Simulation summary

## Al$_2$LuLaO$_6$ (#121)
DFT (PBE) results
theoretical smallest direct gap: 3.973 eV

## LiCoO2 (P63mc, hexagonal)
DFT (PBE) results
formation energy: -1.48 eV/atom
lab value: LiCoO2 (R-3m): formation enthalpy -679.6 kJ/mol (powder, 300 K)

## H$_2$MnO$_2$ (#12), +2% uniaxial strain along [100]
rev-vdW-DF2 results
lattice constant a: 5.836 Å
lattice constant b: 3.294 Å
lattice constant c: 4.602 Å
density: 3.339 g/cm³
mean distance to the nearest neighbour: 1.222 Å
shortest distance from H to its first shell of neighbours: 0.980 Å
lab value: unstrained H2MnO2 (P-3m1): density 3.26 g/cm³

## ZrSiSe (P4/nmm)
PET-MAD-S 1.6 (machine-learned potential) results
shear modulus (Hill average): 68.25 GPa
Young's modulus (Hill average): 164.3 GPa
elastic constant C11: 202.1 GPa
elastic constant C12: 64.23 GPa
elastic constant C13: 64.64 GPa
elastic constant C33: 96.36 GPa

## TaZrN$_2$ (#187)
DFT (PBE) results
formation energy: -1.23 eV/atom

## AlB3N4 (Imm2)
rev-vdW-DF2 results
theoretical band gap: 2.29 eV

## CsCl-type CuZr
r2SCAN meta-GGA results
volume: 17.2 Å³/atom

## Sn$_2$CSi$_5$ (#35)
SCAN results
theoretical band gap: 0.00 eV

## TaS$_2$, two-dimensional (2D) nanosheet
DFT (PBEsol) results
lowest optical phonon at the zone centre (negative if imaginary): 227.2 cm⁻¹

## coloradoite (HgTe)
DFT (PBE) results
longitudinal speed of sound in a polycrystal: 2.644 km/s
transverse speed of sound in a polycrystal: 1.325 km/s
elastic Debye temperature: 133.2 K
lab value: longitudinal speed of sound 2.76 km/s (298 K), Debye temperature 147 K

## Cd2ZnTe3 (I-4m2), at 1 GPa
HSE06@PBE results
theoretical smallest direct gap: 1.698 eV

## Bi$_4$Si$_3$O$_{12}$ (#220)
DFT (PBEsol) results
theoretical smallest direct gap: 3.998 eV
lab value: optical gap 4.35 eV (single crystal, transmission cut-off wavelength)

## MgSnO$_2$ (#99), at 4 GPa
PET-OMAD-S+D3(BJ) (machine-learned potential) results
volume: 14.2 Å³/atom

## CoNiSi2 (Pmn21), -1% biaxial strain in the (100) plane
DFT-LDA results
density of states within about 0.2 eV of the Fermi level: 0.347 states/eV per atom

## NbLiNCl (#187), at 6 GPa
DFT (PBEsol) results
lattice constant a: 2.994 Å
lattice constant c: 12.52 Å
density: 5.102 g/cm³
mean distance to the nearest neighbour: 2.275 Å
shortest distance from Nb to its first shell of neighbours: 2.147 Å
longest distance from Nb to its first shell of neighbours: 2.543 Å

## HfZrN2 (Pmmn), +1% biaxial strain in the (001) plane
DFT (PBEsol) results
remark: doubtful
density of states within about 0.2 eV of the Fermi level: 0.271 states/eV per atom

## WZrO$_5$ (#25)
DFT (PBE) results
longest distance from Zr to its first shell of neighbours: 2.183 Å

## ordered In$_{0.5}$Al$_{0.5}$BN$_2$ (#6)
HSE06@PBE results
theoretical band gap: 2.17 eV

## ordered Sn$_{0.75}$Si$_{0.25}$O$_2$ (#12)
GW (G0W0 from PBE) results
theoretical smallest direct gap: 3.095 eV

## Zr2TaCo2Si3 (Cmc21), -0.8% biaxial strain in the (001) plane
DFT (PBE) results
density of states within about 0.4 eV of the Fermi level: 0.643 states/eV per atom

## ordered TiSi$_{0.75}$Ge$_{0.25}$ (#10), +1.6% uniaxial strain along [001]
DFT (PBE) results
density of states within about 0.2 eV of the Fermi level: 0.525 states/eV per atom

## AlBNAs (#187)
r²SCAN+D3(BJ) results
hole mass (harmonic mean over directions): 0.191 m_e

## Li2ScBiS4 (C2/m)
DFT-LDA results
theoretical smallest direct gap: 1.714 eV

## BaSi (#63), -1.5% biaxial strain in the (001) plane
SevenNet-0 (machine-learned potential) results
volume: 31.3 Å³/atom
lab value: unstrained BaSi (Cmcm): volume 30.97 Å³/atom (diffraction)